r2SCAN gives 1T-LiTiS2 a volume of 16.1 Å³/atom. Experiment gives it a volume of 16.03 Å³/atom (diffraction).
LDA gives ZrNiAl (#189) a volume of 15.2 Å³/atom.
LDA predicts that Y3Ag3Hg2 (P-62m) has a volume of 22.1 Å³/atom.
r2SCAN predicts that Y5PdTe4 (#166) has a volume of 28.6 Å³/atom.
r²SCAN+rVV10 gives NaVN2 (R-3m) a volume of 10.1 Å³/atom.
PBEsol predicts that ScAl2Te4 (#166) has a volume of 30.1 Å³/atom.
r²SCAN+rVV10 gives Ba2SrIn2O6 (#139) a volume of 16.4 Å³/atom.
r²SCAN+rVV10 predicts that MoTe (#176) has a volume of 27.2 Å³/atom.
r2SCAN predicts that BaIF (#62) has a volume of 32.2 Å³/atom. When BaIF (P4/nmm) is measured, the volume is 28.74 Å³/atom (diffraction).
r²SCAN+rVV10 predicts that Na2B2O5 (#5) has a volume of 9.1 Å³/atom.
r²SCAN+U gives cubic CoO (#225) a volume of 9.7 Å³/atom. As measured, it has a volume of 9.68 Å³/atom (diffraction).
r2SCAN gives L21 Au2ZrIn a volume of 19.4 Å³/atom. When Au2ZrIn (Fm-3m) is measured, the volume is 19.05 Å³/atom (diffraction).